Simulation summary

LuSI (space group Pmmn) by r2SCAN+D4 → min ω_opt(Γ) 43 cm⁻¹, maximum phonon frequency ω_max at Γ (with NAC) 337 cm⁻¹
orthorhombic inverse perovskite Sr3SiO by r2SCAN+rVV10 → ρ_calc 4.03 g/cc, formation energy ΔEcp relative to the most competing phases -24 meV/atom, energy of cohesion 4.23 eV atom⁻¹
Ca2CoSi2O7 (space group P-421m) by r²SCAN → average volume per atom 12.7 Å^3/atom [measured: volume 12.89 Å³/atom (297 K, diffraction)]
ThPt2 (space group I4/mmm) by GGA-PBEsol → temperature coefficient of resistivity (TCR) due to electron-phonon scattering at 300 K 0.35 % per K